crystal  symmetry  method  result  experiment
δ-MoN  P63mc  PBEsol  V/N 9.8 Å³ per atom  volume = 10.01 Å³/atom (diffraction)
ordered In0.5Ga0.5Se  R3m  r2SCAN+D3(BJ)  lowest zone-center optical phonon frequency (negative if imaginary) 48.85 1/cm  -